Calculated properties

At the r²SCAN+rVV10 level, Cd4SeTe3 [P-43m] shows a formation energy of -0.56 eV/atom.

At the hybrid DFT (HSE06) level, In2O6Sr3 [I4/mmm] shows a formation energy of -2.21 eV/atom.

According to r²SCAN, harmonic, O4SnZr [Pca2_1] has a lowest optical phonon frequency ω_opt(Γ) in r2SCAN (< 0 if imaginary) of 111 1/cm, a highest q = 0 phonon frequency from the analytic part of the r2SCAN dynamical matrix of 759 1/cm, a DFT (r2SCAN) frequency of the lowest-lying period-doubling lattice mode (imaginary taken as negative) of 61 1/cm, a phonon ω_min (r2SCAN, negative if imaginary, else 0) of 0 1/cm, a phonon cutoff frequency from r2SCAN of 766 1/cm and a first moment of the normalized r2SCAN phonon density of states of 371 1/cm.

According to Boltzmann equation in PET-MAD, on a structure that the potential relaxed and DFT didn't, Cs2RbInAs2 [Ibam] (temperature: 300) has a wave-like tunneling fraction of κ_L at 300 K from the Boltzmann transport equation with a machine learning potential of 12.00 %, a τ_4ph⁻¹/τ_tot⁻¹ for heat-carrying phonons at T = 300 K (machine-learned potential, Boltzmann equation) of 17.0 %, a thermal-conductivity-weighted median phonon mean free path at 300 K from the BTE with a machine-learning interatomic potential of 13.9 nm, a κ_L along a at 300 K (MLIP, BTE) of 0.65 W m-1 K-1, a bb component of the lattice thermal conductivity tensor at 300 K (BTE with MLIP force constants) of 0.45 W m-1 K-1 and a κ_L along c at 300 K (MLIP-BTE) of 0.84 W m-1 K-1.

At the r²SCAN+D4 level, PtBi2 [P31m] shows a formation energy of -0.22 eV/atom.

According to DFT (r2SCAN), a (10-13)-oriented BaCaHg4 surface [P6/mmm] has a specific surface energy of 0.60 J/m².

According to r²SCAN+rVV10, BaIrP [P2_13] has a net spin moment of 0.00 Bohr magnetons per atom.

At the DFT (r2SCAN) level, Mg6GeSb [P4/nmm] shows a formation energy of -0.24 eV/atom.

At the r²SCAN, from the optical spectrum level, Cu5Si [P-62m] shows a free-carrier plasma energy of 7.24 eV.

According to AMSET without the carriers' screening of phonons (r²SCAN's bands fitted to HSE06's, with spin-orbit coupling), CuScSrTe3 [Cmcm] (temperature: 600, bands: hse06, carriers: electrons, doping: 19) has a S (AMSET, n_e = 10¹⁹ cm⁻³, T = 600 K) of -328 μV K⁻¹, an n-type PF_max at 600 K calculated with AMSET of 5.2 μW/(cm K²), an n-type PF_max at 600 K (AMSET, best axis) of 11.1 μW/(cm K²), a ratio of the maximum n-type power factor along the best axis to the worst-axis power factor at the same carrier concentration (AMSET, 600 K) of 6.4 and a ZT at optimal n-type doping (T = 600 K, assumed κ_L) of 0.26.

At the r²SCAN+rVV10 level, Ag2Sc3AsTe4 [R-3m] shows a mean linear thermal expansion coefficient at 300 K within the full quasi-harmonic approximation (r2SCAN) of 12.7 10⁻⁶/K, a fraction of the positive contribution to thermal expansion canceled by modes with negative Grüneisen parameters at 300 K (r2SCAN) of 5 % and an adiabatic compression heating coefficient at 300 K calculated with r²SCAN including dispersion of 7.1 K/GPa.

According to DFT (r2SCAN), CMoN2Ta2 [P3m1] has a formation energy of -0.89 eV/atom.

At the B3LYP, of the electrons alone, at long wavelengths level, AlKO16Ti7 [Pm] shows a birefringence δ of 0.615 and an optical refractive index of 1.836.

At the rev-vdW-DF2 level, B3N3Sb4Te3 [P3] (remark: without spin-orbit coupling) shows a calculated band-gap energy of 0.09 eV.

According to DFT (r2SCAN), AgAu3Rb3 [Imm2] has a spectral bandwidth of optical hyperbolicity of 1.12 eV, a C* of 10, a L* value of 70, an a* of 2, a yellowness (b*) of 10 and a minimum plasma energy over polarizations of 1.73 eV.

According to DFT (r2SCAN), a (110)-oriented Sb2SiTi5 surface [I4/mcm] has a specific surface energy of 1.64 J/m².

According to r²SCAN+rVV10, zinc-blende CdS [F-43m] (temperature: 300) has a lattice thermal conductivity along the c axis at 300 K (BTE, r2SCAN) of 12.83 W m-1 K-1. When CdS (phase not stated) is measured, the thermal conductivity is 20 W/(m K) (along c, 300 K, impurities at least 1e16 cm-3).

According to DFT (r2SCAN), FO4Sm3 [R-3m] has an incompressibility of 141 GPa.

According to DFT (r2SCAN), MgOSb2 [Pmna] has a formation energy of -1.33 eV/atom.

According to hybrid DFT (HSE06), HfGeO4 [I41/a] has an average volume per atom of 10.3 A^3/atom. As measured, it has a volume of 10.34 Å³/atom (diffraction).

According to isotropic Eliashberg theory in r²SCAN, Ra4Pb3Sn [Pmm2] has a T_c obtained from the isotropic Eliashberg equations with the r²SCAN functional of 0.0 K.

At the r²SCAN+D4 level, stibioclaudetite (AsO3Sb) [P2_1/c] shows an incompressibility of 22 GPa.

At the rev-vdW-DF2 level, Na8Pd4S7Te [P1] shows a theoretical density of 3.84 g/cm3 and a decomposition energy (negative if stable) of 26 meV atom⁻¹.

According to linear response in PBEsol, NTc7 [R-3] has an electron-phonon coupling strength of 0.91.